Calculated properties

| Compound | Space group | System | experiment | Theory | Remark | Calculated widest gap near the Fermi level [eV] | Calculated gap between filled and empty levels [eV] |
|---|---|---|---|---|---|---|---|
| SrTiO₃ | R3m | Fe replacing Ti (FeTi), 1/7 substitution | undoped SrTiO3 (cubic perovskite, Pm-3m): band gap = 3.3 eV (indirect, approximate) | revPBE | - | 0.942 | 0.000 |
| InAl4P3As2 | Cm | - | - | WC | - | 1.167 | 1.167 |
| Al₃GaP₄ | Cm | neutral Al vacancy (VAl) (site 1 of 3), 32-atom host supercell | - | PBE+D3 | doubtful: the moment doesn't fit the electron count, so bands are partly filled on this k-mesh | 1.099 | 0.000 |
| InGaPAs | P3m1 | - | - | HSE06 | - | 1.026 | 1.026 |
| K₂ZrO₃ | Pnma | neutral He interstitial defect (Heᵢ), 24-atom host supercell | - | TPSS | - | 4.203 | 4.203 |
| Ti₃Si₃N₈ | P-6 | - | - | PBE0 | - | 3.930 | 3.930 |
| SnCSi₁₄ | P-42m | - | - | HSEsol | - | 0.640 | 0.640 |
| MgCdZnO₃ | P3m1 | neutral O vacancy (VO) (next to 3 Mg and 1 Zn), 36-atom host supercell | - | r2SCAN0+D4 | - | 1.185 | 1.185 |
| 2H-SiC | - | neutral C on the Si site (CSi), 36-atom host supercell | undoped SiC (2H, P63mc): band gap = 3.2 eV | HSE06@PBE | - | 3.182 | 3.182 |
| Cd₈S₄Te₃Se | P3m1 | P replacing S (PS) (site 2 of 2), x_P = 25% | - | r2SCANh | - | 0.888 | 0.000 |
| Zn₁₅InS₁₆ | P3m1 | - | - | HSE06 | - | 2.433 | 0.000 |
| Sb4S3Se3 | Pm | neutral Se vacancy (site 2 of 6), 40-atom cell | Sb4S3Se3 (alloy, Pnma): band gap = 1.33 eV (nanostructure, optical absorption) | HSE06@PBE | - | 1.081 | 1.081 |
| InAl₄As₄Sb | Imm2 | Ga replacing Al (GaAl) (site 2 of 4), 1/12 substitution | - | HSE06@PBE | - | 1.558 | 1.558 |
| MgInAlO₄ | R3m | neutral In vacancy (VIn), 28-atom host supercell | - | revPBE | - | 2.455 | 0.000 |
| Ga₄Te₂SeS | P3m1 | - | - | HSE06@PBE | - | 0.616 | 0.616 |
| Na₃PaF₈ | I4/mmm | - | - | PBEsol | - | 4.453 | 4.453 |